First-principles data

Compound  Symmetry  System  measured  Functional  Remark  Result
Ru4NiSi10  I4/m  -  -  MACE-MPA-0 (machine-learned potential)  -  incompressibility 173 GPa
BiSe  P63mc  -  -  r2SCAN+D4  -  calculated bandgap 0.00 eV
GaVC2  R3m  -  -  r2SCAN  doubtful: it includes the strain energy of another functional's geometry  formation energy 0.26 eV/atom
Rb2Cr2Sb2O7  C2/m  -  -  r2SCAN  -  magnetic moment per atom 0.00 μ_B/atom
monoclinic CuF2  P21/c  -3% uniaxial strain parallel to [001]  -  r2SCAN  not the ground state  magnetic moment per atom 0.33 μ_B/atom
GaAl2N3  P3m1  same cell size and shape as InAl2N3  -  PBEsol  -  mean nearest-neighbor separation 1.976 angstrom; avg. NN distance at the Ga site (4 neighbors) 2.011 angstrom
cooperite (PtS)  -  +1.5% biaxial strain parallel to (100)  unstrained PtS (P42/mmc): density 10.04 g/cm³ (300 K); unstrained PtS (cooperite, P42/mmc): a = 3.47, c = 6.1 Å  PBEsol  -  c lattice constant 6.161 angstrom; ρ_calc 10.15 g cm⁻³; mean nearest-neighbor separation 2.318 angstrom; shortest bond length from Pt to its first coordination sphere 2.314 angstrom; distance from Pt to its farthest first-shell neighbor 2.329 angstrom; strain perpendicular to the (100) plane -1.453 %
In2B2AsSb3  Pmm2  -  -  PBEsol  -  calculated bandgap 0.00 eV
ZrGeH3  Cmcm  -  -  PBEsol  -  calculated bandgap 0.00 eV
GdNb2Fe10  Immm  -  -  PBE+U  -  magnetic moment per atom 0.87 μ_B/atom
Ga3PAs2  P3m1  +1% biaxial strain parallel to (0001)  -  PBE0@PBE  -  calculated minimum vertical band gap 1.790 eV
TiSi2O6  C222  +4.5% shear, axes [001] and [100]  -  LDA  -  energy difference ΔE with respect to the unstrained lattice 0.062 meV per atom; shear stress τ 0.514 GPa
Cs4CdPb3Br12  Im-3m  +2.4% biaxial strain parallel to (001)  -  PBEsol  -  average electron effective mass 0.29 m_0
CaBi2Pb  P4/mmm  +1% uniaxial strain parallel to [100]  -  TPSS  -  DOS near E_F (about ±0.2 eV) 0.580 states/eV per atom; mean Fermi velocity ⟨v_F⟩ 6.907 10⁵ m/s; energy difference ΔE with respect to the unstrained lattice 0.088 meV per atom; uniaxial normal stress (compression negative) 0.175 GPa
Ag2MgGeS4  I-4  -  -  PBEsol  -  formation energy -0.55 eV/atom
TaReS2Se2  -  nanosheet  -  PW91  -  valence band maximum below the vacuum level 5.47 eV
Ba2Sn3  Immm  -0.8% biaxial strain in the (010) plane  -  PBEsol  -  DOS near E_F (about ±0.2 eV) 0.576 states/eV per atom; energy difference ΔE with respect to the unstrained lattice 0.914 meV per atom; mean in-plane stress σ_∥ (positive = tensile) -0.520 GPa
H2FeO2  -  nanosheet, under an in-plane biaxial strain of +1%  -  WC  without LO-TO splitting  top zone-centre optical mode 3698 1/cm
K2PO3F  Pnma  uniaxially strained by +2.4% along [100], zero transverse strain  -  PBEsol  -  energy difference ΔE with respect to the unstrained lattice 0.742 meV per atom; uniaxial normal stress (compression negative) 0.844 GPa
SiC  I-4m2  -  SiC (R3m): volume 10.36 Å³/atom (diffraction)  GFN1-xTB (tight binding)  -  cell volume per atom 11.5 A^3/atom
Ba2CaHf3O9  Cmmm  -  -  PBEsol  -  average electron effective mass 0.47 m_0
HgSnBr6  -  nanosheet  -  PBE  -  average electron effective mass 1.34 m_0
Sr3ZrTi2O9  P-3m1  -  -  WC  -  incompressibility 178 GPa
ScNbO4  Cmmm  -  -  PBEsol  without LO-TO splitting  top zone-centre optical mode 795 1/cm
Bi2Se  P-3m1  -  -  r2SCAN  -  cell volume per atom 31.6 A^3/atom
Sr2V3O9  Cc  -  -  r2SCAN  -  magnetic moment per atom 0.07 μ_B/atom
NbSnSe2Te2  P-6m2  at 3 GPa  -  PBE  -  DOS near E_F (about ±0.2 eV) 0.506 states/eV per atom
LaIn2Bi2As  P-6m2  at 1 GPa  -  LDA  -  cell volume per atom 36.3 A^3/atom
B2 CoGa  Pm-3m  -2.4% uniaxial strain parallel to [110]  unstrained CoGa (Pm-3m): volume 11.98 Å³/atom (diffraction)  PBE  -  cell volume per atom 11.9 A^3/atom
Ga2AlP3  I-4m2  +2% biaxial strain parallel to (110)  -  PBEsol  -  calculated minimum vertical band gap 1.659 eV
triclinic NiV2O6  -  +2% uniaxial strain parallel to [001]  -  r2SCAN  -  magnetic moment per atom 0.22 μ_B/atom
ordered In0.5Sc0.5N  P3m1  same cell size and shape as InAlN2  -  PBEsol  -  wavenumber of the lowest-lying optical phonon at the Brillouin zone centre (negative if imaginary) 79.75 1/cm; mean high-frequency relative permittivity 6.497